Calculated properties

At the PET-MAD-S 1.6 (machine-learned potential) level, cubic diamond (C) (uniaxially strained by +3% along [001]) shows an atomic volume of 5.8 A^3/atom. In experiments on unstrained C (Fd-3m), the volume is 5.67 Å³/atom (diffraction).

According to PET-OMAD-S (machine-learned potential), Pd1 Pt1 Te2 in P-3m1 (uniaxially strained by +1.2% along [1-100]) has an atomic volume of 21.4 A^3/atom.

At the PBE level, Ag2 Al1 Co1 in P3m1 (NSP calculation) shows an atomic volume of 15.2 A^3/atom.

At the r2SCAN+rVV10 level, face-centered cubic Ir shows an atomic volume of 14.2 A^3/atom. Experiment gives Ir (Fm-3m) a volume of 14.15 Å³/atom (diffraction).

According to GFN1-xTB (tight binding), InGaAlP3 in Imm2 (+2% biaxial strain in the (001) plane) has a total energy per atom referenced to zero strain of 5.181 meV/atom and an average in-plane stress (tensile positive) of 1.758 GPa.

According to r²SCAN, YSc4InN6 in C2/m (+1.6% biaxial strain in the (001) plane) (remark: doubtful) has an electron band mass of 0.42 m₀.

At the PBE level, Pt7 Rh3 in P3m1 shows a near-Fermi-level density of states (DOS, window half-width ≈ 0.2 eV) of 1.861 states/eV per atom.

At the r²SCAN level, L10 CoPt in P4/mmm shows a lowest ω_opt(Γ) (< 0 if imaginary) of 155.4 cm⁻¹.

According to PBEsol, Cl1 H1 Li6 S2 in C2 has an electron band mass of 0.59 m₀.

At the r²SCAN level, B4 Ge1 in R-3m (remark: doubtful: it includes the strain energy of another functional's geometry) shows a ΔEf of 0.34 eV per atom.

According to LAK, laffittite (AgHgAsS3) ((001) in-plane biaxial strain of -1.5%) has an electron band mass of 0.77 m₀.

At the PET-OMAD-S (machine-learned potential) level, t-HfO2 shows a Voigt–Reuss–Hill shear modulus of 72.82 GPa, a Young's modulus E in the Hill approximation of 192.8 GPa, an elastic stiffness constant C11 of 371.7 GPa, an elastic stiffness constant C12 of 216.5 GPa, an elastic stiffness constant C13 of 57.31 GPa and an elastic stiffness constant C33 of 293.1 GPa. Experimentally, HfO2 (P21/c) has a shear modulus of 109.2 GPa (powder, sonic resonance at room temperature). Experimentally, HfO2 (phase not stated) has a Young's modulus of 220 GPa.

At the LDA level, Cd1 Cu1 O4 Pb2 in Pmm2 (at 6 gigapascals) shows a calculated band gap of 0.00 eV.

At the PBEsol level, Ge3SiO8 in Cmmm shows a mass density of 5.740 g/cm3, a mean nearest-neighbour (NN) spacing of 1.833 Å, a unit-cell edge length a of 6.162 Å, a unit-cell parameter b of 6.185 Å, a lattice parameter c of 5.677 Å and an average Ge-site bond length (6 nearest neighbors) of 1.890 Å.

According to PBEsol, O6 Pb2 Ti1 Zr1 in Amm2 (+2% [100] uniaxial strain, lateral dimensions fixed) has a directionally averaged hole effective mass (harmonic mean) of 0.558 m₀, a total energy per atom referenced to zero strain of 3.594 meV/atom and a uniaxial stress (+ tensile, − compressive) of 4.345 GPa.

According to MACE-MPA-0 (machine-learned potential), Ca1 O2 Sr1 in R-3m (uniaxially strained by +1.2% along [0001]) has an atomic volume of 15.9 A^3/atom.

At the SevenNet-l3i5 (machine-learned potential) level, Pd2 Pt1 in Cmcm shows a total-energy difference E − E(ordered I4/mmm) of -4.428 meV/atom.

According to WC, Ru1 Ta1 in P4/mmm (uniaxially strained by +1.2% along [100]) has an atomic volume of 15.7 A^3/atom. Experimentally, unstrained Ru1 Ta1 (P4/mmm) has a volume of 15.37 Å³/atom (diffraction).

According to r²SCAN, Rh2 Sn1 V1 in I4/mmm has an atomic volume of 15.2 A^3/atom. In the lab, it shows a volume of 15.04 Å³/atom (diffraction).

According to PBEsol, InGa2AlAs4 in Pm (+0.8% uniaxial strain along [010]) has a unit-cell edge length a of 5.735 Å, a unit-cell parameter b of 4.112 Å, a lattice parameter c of 8.177 Å, a mass density of 5.002 g/cm3, a mean nearest-neighbour (NN) spacing of 2.474 Å and a shortest bond length from As to its first coordination sphere of 2.444 Å.

According to PET-MAD-S 1.6 (machine-learned potential), Mg1 O2 Zn1 in P-4m2 ((001) in-plane biaxial strain of +0.5%) has an atomic volume of 11.8 A^3/atom.

According to PET-OMat-S (machine-learned potential), α-BiFeO3 (+3.6% biaxial strain in (0001), no Poisson relaxation) has a total energy per atom referenced to zero strain of 29.98 meV/atom and an average in-plane stress (tensile positive) of 9.247 GPa.

According to PBE, K1 S2 Y1 in R-3m (at 3 gigapascals) has a volume change of -5.830 %.

At the PBEsol level, Mo1 Ta1 W2 in F-43m shows a B0 of 287 GPa.